Calculated properties

Compound	Space group	Method	Formation energy [eV/atom]	measured
C4H12CuN2O4	P21/c	r2SCAN+rVV10	-0.58	-
La2Mg6Ga3	P-62m	r²SCAN	-0.32	-
TlFe2I8	C2/m	r2SCAN+U+rVV10	-0.27	-
NpHo₆O₁₂	R-3	r²SCAN	-3.84	-
InPd₃Ba	Imma	r²SCAN	-0.59	-
Pd₂Te	I4/mmm	r²SCAN	-0.24	-
(NH4)2TcCl6	Fm-3m	r2SCAN+rVV10	-0.85	-
C16H12F3NO4	P-1	r2SCAN+rVV10	-0.44	-
Au₂Pd₂Sc	C2/m	r²SCAN	-0.66	-
InZnZr₄C₂	P-6m2	r²SCAN	-0.70	-
AlPd₃Mg₂	Cmmm	r²SCAN	-0.80	-
Ga₄Pt₂Ca₃	C2/m	r²SCAN	-0.82	-
RhRuZr₄	P4/mmm	r²SCAN	-0.52	-
Pt₂ScLa	Amm2	r²SCAN	-1.20	-
NpCaNa₂Br₈	P2/m	r2SCAN+rVV10	-1.81	-
Au₃AgLa₄	Pmm2	r²SCAN	-0.74	-
TaEuBa₂O₆	R-3	r²SCAN	-3.27	-
Zn₂AgPt	Pmmm	r²SCAN	-0.33	-
AuSc	P2₁/m	r²SCAN	-0.86	AuSc (Pm-3m): formation enthalpy -152 kJ/mol
BaPt2AlSn	P21/m	r²SCAN	-0.89	-
La3CuAg2	P4/mmm	r²SCAN	-0.21	-
Mg₂PbK₃Cl₉	P-3m1	r2SCAN+rVV10	-2.06	-
AlSc₃N	Cmmm	r²SCAN	-1.11	-
C₂₆H₃₄N₂O₄S₄	P-1	r2SCAN+rVV10	-0.16	-